CaFe2O4-type NaTi2O4: theory against experiment

Volume: calculated: WC 10.37 Å³/atom; r²SCAN+U 10.52 Å³/atom; DFT-r2SCAN 10.43 Å³/atom; vdW-DF2 11.13 Å³/atom; SevenNet-l3i5 (machine-learned potential) 10.75 Å³/atom; DFT-PBEsol 10.36 Å³/atom | lab: 10.51 Å³/atom (diffraction)